Calculations on Th2Si(P2O7)3 [P63/m] with DFT (r2SCAN) yield a formation energy per atom of -2.81 eV atom⁻¹.
Calculations on NaScTe2 [R-3m] with r²SCAN+rVV10 yield a lowest optic-mode frequency ω_opt,min of 95 1/cm and a max. Gamma-point phonon frequency (incl. LO/TO splitting) of 258 1/cm.
With PBEsol with the coupling to phonons, we obtain for Ba2Rh3Cd [R-3m] a Sommerfeld coefficient of 11.47 mJ/(mol K²).
Calculations on Sc2TcIn [Fm-3m] with DFT (LDA) yield a calculated density of 6.97 g/cm3 and an electronic density of states at the Fermi level N(EF) of 0.49 per eV per atom.
Calculations on Rh4InAs3 [Imm2] with r²SCAN with the coupling to phonons yield a r2SCAN Sommerfeld coefficient of 5.92 mJ/(mol K²).
Calculations on BaNb4O6 [P4/mmm] with DFT (r2SCAN) yield a cell volume per atom of 13.1 Å3/atom.
With r²SCAN+rVV10, we obtain for Pb2OS [P21/m] a cell volume per atom of 22.9 Å3/atom.
With r²SCAN+rVV10, we obtain for PtTeS [P3m1] a calculated density of 9.37 g/cm3, an energy above the lowest-energy combination of other phases of 54 meV per atom, a cohesive energy Ec of 4.28 eV atom⁻¹ and an electronic density of states at the Fermi level N(EF) of 0.22 per eV per atom.
With phonons alone in PBEsol, at 300 K, we obtain for TlTa2Se4 [P-3m1] an electron mean free path at 300 K of 2.8 nm.
With DFT (r2SCAN), we obtain for HfNiGa [P-62m] a cell volume per atom of 15.2 Å3/atom.
Calculations on OsRhAl2 [P4/mmm] with DFT (r2SCAN) yield a net magnetic moment μ of 0.00 μB/atom.
Calculations on AgAuI2 [I-42d] with r²SCAN+rVV10 yield a calculated band gap of 0.78 eV.
With DFT (r2SCAN), we obtain for Li2AgBr3 [P-3m1] a calculated density of 4.55 g/cm3, an energy above the lowest-energy combination of other phases of 15 meV per atom and a cohesive energy Ec of 2.97 eV atom⁻¹.
With r²SCAN+rVV10, we obtain for SnSb [F-43m] a solar-weighted absorptance of a planar surface of 56 %, a plasmonic FOM (−Re ε/Im ε) at 633 nm of 0.00, a reflectivity at 633 nm of 34 %, a visible light transmittance of a film 10 nm thick of 36 %, a variation of reflectance R with polarisation at 633 nm of 0 points and a middle principal plasma frequency normalised by the highest of 1.
Calculations on CsCd4As2I3 [C2] with hybrid DFT (HSE06) yield a calculated band gap of 1.45 eV.
Calculations on KNaTeO3 [R3c] with DFT (r2SCAN) yield an ε∞ (r2SCAN) of 2.94.
With optB86b-vdW, we obtain for BaIr2P2 [I4/mmm] a cell volume per atom of 19.7 Å3/atom. In the lab, it shows a volume of 19.58 Å³/atom (diffraction).
Calculations on CaCu [Cmcm] with DFT (r2SCAN) yield a calculated band gap of 0.00 eV.
With DFT (r2SCAN), we obtain for PdPo [P63/mmc] a cell volume per atom of 23.5 Å3/atom.
Calculations on bismuth bromide [Cmcm] with HSE06+D3 yield a calculated band gap of 2.91 eV.
With a learned potential, harmonic, on a structure that the potential relaxed and DFT didn't, we obtain for LaNi5Sb3 [Cmcm] (element: La) a lowest zone-center optical phonon frequency (MLIP, imaginary shown as negative) of 34 1/cm, a MLIP highest zone-center phonon frequency without the non-analytical correction of 285 1/cm, a MLIP-predicted frequency of the softest cell-doubling mode (negative for an unstable mode) of 12 1/cm, a largest imaginary phonon frequency from a machine-learning potential (given as negative, 0 if none) of 0 1/cm, an upper limit of the phonon spectrum predicted by an ML potential of 299 1/cm and a mean phonon frequency ⟨ω⟩ (MLIP) of 155 1/cm.
With DFT (r2SCAN), we obtain for RbLiSiF6 [F-43m] a net magnetic moment μ of 0.00 μB/atom.
With r²SCAN+D4, we obtain for ZnTiH2Se4 [P-1] a formation energy per atom of -0.60 eV atom⁻¹.
With DFT (r2SCAN), we obtain for Au2Ga2Sn [I4/mmm] a calculated band gap of 0.00 eV.
Calculations on LaNiC2 [Amm2] with r²SCAN+rVV10 yield a calculated density of 6.68 g/cm3, an energy above the lowest-energy combination of other phases of -46 meV per atom, a cohesive energy Ec of 6.50 eV atom⁻¹ and an electronic density of states at the Fermi level N(EF) of 0.51 per eV per atom.
With r²SCAN+rVV10, we obtain for Sr3PbSe4 [Pm-3m] an electron effective mass of 0.20 m0.
Calculations on NaCdP [P63/mmc] with r²SCAN+rVV10 yield an electron effective mass of 0.09 m0.
Calculations on α-tin selenide [Pnma] with DFT (r2SCAN) yield an electron DOS mass of 0.47 m0, an effective electron mass mn* in the direction of lowest mass of 0.22 m0, a largest principal value of the conduction-band effective mass tensor of 0.48 m0, an interband spacing to the next-higher band at the electron band edge of 0.82 eV, a hole density-of-states effective mass of 1.06 m0 and a smallest principal effective mass of holes of 0.29 m0. As measured, it has a hole mass of 0.15 m_e (orthorhombic, distorted NaCl).
Calculations on CuScS2 [P3m1] (temperature: 300) with Boltzmann equation in r²SCAN yield a direction-averaged lattice contribution to the thermal conductivity at 300 K from Boltzmann transport theory at the r2SCAN level of 4.42 W/mK and an off-diagonal share of the lattice thermal conductivity at 300 K from r2SCAN Boltzmann transport of 4 %.
With r²SCAN+rVV10 with independent particles and HSE06's gap, we obtain for beta-gallium(II) sulfide an IPA optical dielectric constant of 6.21, a polarization anisotropy of the absorption onset of 0.87 eV, a theoretical maximum solar cell efficiency for a film 500 nm thick of 4.9 % and an optical absorption coefficient α at 589 nm of 0.00 per μm. In experiments on GaS (P63/mmc), the electronic permittivity is 7.2 (in the basal plane, at 295 K, by far-infrared transmission, on a single crystal).
With PBEsol, for the best-conducting or the mean polarisation, we obtain for LiSc2O3 [I41/amd] (wavelength: 633, thickness: 10) a lowest plasmon energy ħω_p (highest-conductivity or averaged polarization) of 2.42 eV.
With DFT (r2SCAN), we obtain for Ti5Sn3O [P63/mcm] a phonon-limited resistivity at 300 K along the most conductive direction (r2SCAN) of 39.11 μΩ-cm, a r2SCAN electrical resistivity anisotropy ratio (max/min) of 4.23, an electrical resistivity due to phonon scattering at 77 K, calculated with Ziman's formula and the r2SCAN functional of 10.64 μΩ-cm, a r2SCAN relative temperature coefficient of the electron-phonon resistivity, d(ln ρ)/dT, at 300 K of 0.378 % per K, a r2SCAN Drude scattering time τ at 300 K of 11.0 fs and a ħω_p (r²SCAN) of 2.36 eV.